DFT results

Q: What does OFR2 give for Cl substituting for Se (site 1 of 3) in Ag3BiSe4 in Pmn21 (1 in 16)?
A: The average DOS within approximately ±0.4 eV of the Fermi level is 0.548 states/eV per atom.

Task: estimate the DFT-LDA result for ScZnGa5 in P4/mmm.
Answer: average DOS within approximately ±0.4 eV of the Fermi level 0.358 states/eV per atom

Task: estimate the BEEF-vdW result for orthorhombic Mg2YPd in Cmcm, No. 63.
Answer: average DOS within approximately ±0.4 eV of the Fermi level 0.585 states/eV per atom

Task: estimate the HSE03 result for manganese-site nickel (next to 2 Ir and 10 Mn) in hexagonal Mn5Ir in P-62m, No. 189 (1 in 30).
Answer: average DOS within approximately ±0.4 eV of the Fermi level 0.923 states/eV per atom

Task: estimate the HSE06 hybrid DFT result for orthorhombic Sr2AuGe3 in Fmmm, No. 69.
Answer: average DOS within approximately ±0.4 eV of the Fermi level 0.166 states/eV per atom

Task: estimate the TM result for aluminum-site mercury in hexagonal Mg3ZnAl3 in P63/m, No. 176 (1 in 12) (remark: doubtful).
Answer: average DOS within approximately ±0.4 eV of the Fermi level 0.362 states/eV per atom

Experiment gives Fe2B (I4/mcm) an ordered moment of 1.9 μB (tetragonal CuAl2-type, for Fe).
Task: estimate the HISS result for tetragonal Fe2B.
Answer: average DOS within approximately ±0.4 eV of the Fermi level 0.236 states/eV per atom, spin polarization around the Fermi energy -1.22 % and maximum site-projected spin moment 2.858 μ_B

Task: estimate the r²SCAN+SOC result for cubic YbPt3 in Pm-3m, No. 221.
Answer: average DOS within approximately ±0.4 eV of the Fermi level 0.752 states/eV per atom

Q: What does r2SCAN meta-GGA give for hexagonal Sc4CuC2Sb in P-6m2, No. 187?
A: The average DOS within approximately ±0.4 eV of the Fermi level is 0.471 states/eV per atom.

Task: estimate the DFT (PBEsol) result for tetragonal V2Co in I4/mcm, No. 140.
Answer: average DOS within approximately ±0.4 eV of the Fermi level 1.181 states/eV per atom and maximum phonon frequency at Γ (simulation cell) 395.2 cm-1

Task: estimate the r²SCAN+D3(BJ) result for tellurium-site bromine (site 3 of 3) in triclinic Pt5Se7Te3 in P1, No. 1 (1 in 6).
Answer: average DOS within approximately ±0.4 eV of the Fermi level 0.309 states/eV per atom

Q: What does DFT (PBEsol) give for N substituting for B in Sc2Rh5ZnB2 in P4/mbm (1 in 8)?
A: The average DOS within approximately ±0.4 eV of the Fermi level is 0.357 states/eV per atom.